{"compound": "lithium hexafluoromanganate(IV) (Li2MnF6)", "space_group": "P4_2/mnm", "method": "HSE03", "calculated bandgap energy [eV]": 4.7}
{"compound": "Ca2ZnN2", "space_group": "I4/mmm", "method": "r2SCAN", "calculated bandgap energy [eV]": 1.0, "lab value": "band gap = 1.6 eV (crystalline Ca2ZnN2, powder)"}
{"compound": "MgZnAl4O8", "space_group": "F-43m", "system": "under an applied pressure of 20 GPa", "method": "LDA", "calculated bandgap energy [eV]": 5.1}
{"compound": "Fe3Pt4Ni5", "space_group": "Pmmm", "system": "uniaxial [001] strain of +2.4%", "method": "PBEsol", "calculated bandgap energy [eV]": 0.0}
{"compound": "α-quartz silica", "space_group": "P3_121", "system": "uniaxially strained by +2% along [0001], zero transverse strain", "method": "PBE0@PBE", "calculated bandgap energy [eV]": 8.4, "lab value": "unstrained SiO2 (hexagonal, P3121): band gap = 8.9 eV (direct)"}
{"compound": "PZT 50/50 (Pb2ZrTiO6)", "space_group": "Imm2", "method": "WC", "calculated bandgap energy [eV]": 2.3}
{"compound": "2H-CuAlO2", "space_group": "P63/mmc", "system": "at 10 GPa", "method": "PBE+D3", "calculated bandgap energy [eV]": 2.0}
{"compound": "CdZnO2", "space_group": "R3m", "system": "uniaxial [0001] strain of +2%", "method": "r2SCAN", "calculated bandgap energy [eV]": 0.3}
{"compound": "GeSiO4", "space_group": "P-42_1m", "method": "HSE06@PBE", "calculated bandgap energy [eV]": 4.6}
{"compound": "Al2O3", "space_group": "R3m", "system": "+2.4% uniaxial strain along [0001], other dimensions held", "method": "PBE+D4", "calculated bandgap energy [eV]": 4.0, "lab value": "unstrained Al2O3 (R-3c): band gap = 8.8 eV"}
{"compound": "Ga5P4Sb", "space_group": "I-4", "method": "HSE06@PBE", "calculated bandgap energy [eV]": 2.0}
{"compound": "cohenite (iron carbide)", "system": "uniaxial [001] strain of +2%", "method": "PBE", "calculated bandgap energy [eV]": 0.0, "lab value": "unstrained Fe3C (Pnma): band gap = 0 eV (a metal, no gap)"}
{"compound": "K6ZnTe4", "space_group": "P6_3mc", "system": "+1% biaxial strain parallel to (0001)", "method": "AM05", "calculated bandgap energy [eV]": 1.8}
{"compound": "ReFe3N", "space_group": "Pm-3m", "method": "optB88-vdW", "calculated bandgap energy [eV]": 0.0}
{"compound": "PbSi3CGe3", "space_group": "Pmm2", "system": "-1% biaxial strain parallel to (100)", "method": "PBEsol", "calculated bandgap energy [eV]": 0.0}
{"compound": "WSTe", "space_group": "R3m", "method": "HSE06@PBE", "calculated bandgap energy [eV]": 0.9}
{"compound": "AlB2-type niobium diboride", "system": "uniaxial [1-100] strain of +0.5%", "method": "PBE", "calculated bandgap energy [eV]": 0.0, "lab value": "unstrained NbB2 (AlB2 type, P6/mmm): band gap = 0 eV (a metal, no gap)"}
{"compound": "Cr2IBr5", "system": "2D sheet, +1% equibiaxial in-plane strain", "method": "r²SCAN+rVV10", "calculated bandgap energy [eV]": 2.1}
{"compound": "ZrTiCu2", "space_group": "P4mm", "system": "+1% biaxial strain parallel to (001)", "method": "PBEsol", "calculated bandgap energy [eV]": 0.0}
{"compound": "In3AlP2N2", "space_group": "Cm", "method": "HSE06", "calculated bandgap energy [eV]": 0.0}
{"compound": "ScGaN2", "space_group": "P3m1", "system": "under an applied pressure of 5 GPa", "method": "GW (G0W0 from PBE)", "calculated bandgap energy [eV]": 3.2}
{"compound": "Rb2Ca2AsSb", "space_group": "P4mm", "system": "+1% biaxial strain parallel to (001)", "method": "GW (G0W0 from PBE)", "calculated bandgap energy [eV]": 2.2}
{"compound": "MgSiNSb", "space_group": "P3m1", "system": "uniaxial [0001] strain of -1%", "method": "revPBE", "calculated bandgap energy [eV]": 0.4}
{"compound": "monoclinic GaAlO3", "space_group": "C2/m", "system": "-3% biaxial strain in the (001) plane, other dimensions held", "method": "PBE0@PBE", "calculated bandgap energy [eV]": 6.4, "lab value": "GaAlO3 (alloy, R-3c): band gap = 6.45 eV (film, XPS energy-loss onset)"}